DFT results

At the r²SCAN+rVV10 level, Pb_Bi (site 1 of 2) in SiBi₄Te₇ (P-3m1) (1/16 substitution) shows a calculated widest gap near the Fermi level of 0.657 eV and a calculated gap between filled and empty levels of 0.000 eV.

According to r²SCAN+D3(BJ)-ATM, Si_S in beta-GaS (P6₃/mmc) (1/16 substitution) has a calculated widest gap near the Fermi level of 0.625 eV and a calculated gap between filled and empty levels of 0.437 eV. In experiments on undoped GaS (P63/mmc), the band gap is 2.5 eV.

According to GGA-PBEsol, Ga_N in CN (Pnnm) (1/24 substitution) has a calculated widest gap near the Fermi level of 2.797 eV and a calculated gap between filled and empty levels of 2.797 eV.

According to Hartree-Fock, Ba₄O₃ (barium oxide) (P-43m) (remark: doubtful) has a calculated widest gap near the Fermi level of 4.492 eV.

At the HSE06 level, Sc7SnO12 (P1) (middle pair) shows a calculated widest gap near the Fermi level of 2.903 eV and a calculated gap between filled and empty levels of 2.475 eV.

At the HSE06 level, Sb_Si in SrCu₂SiS₄ (I-42m) (1/4 substitution) shows a calculated widest gap near the Fermi level of 1.371 eV and a calculated gap between filled and empty levels of 0.000 eV. Measurements on undoped SrCu2SiS4 (trigonal) find a band gap of 3.4 eV.

At the HSE06 level, As substituting for P (3-fold site) in Mg2LaZnP3 (P63/mmc) (1 in 18) shows a calculated widest gap near the Fermi level of 1.129 eV and a calculated gap between filled and empty levels of 1.129 eV.

According to HSE06, Te_At (22-fold site) in BaH₂At (Cm) (1/8 substitution) has a calculated widest gap near the Fermi level of 2.956 eV and a calculated gap between filled and empty levels of 0.000 eV.

According to r²SCAN, neutral Va_Se (site 1 of 4) in a sheet of In₇GaSe₈ (indium gallium selenide) (supercell of 32 atoms) has a calculated widest gap near the Fermi level of 0.973 eV and a calculated gap between filled and empty levels of 0.973 eV.

According to r²SCAN+rVV10, SnZnSeTe (Cm) has a calculated widest gap near the Fermi level of 0.438 eV and a calculated gap between filled and empty levels of 0.438 eV.

At the revPBE0 level, In₂GaAl₃N₆ (indium gallium aluminum nitride) (Pm) shows a calculated widest gap near the Fermi level of 3.276 eV and a calculated gap between filled and empty levels of 3.276 eV.

According to mBEEF, NaAsS₂ (Cc) has a calculated widest gap near the Fermi level of 2.032 eV and a calculated gap between filled and empty levels of 2.032 eV. When NaAsS2 (P21/c) is measured, the band gap is 2.23 eV.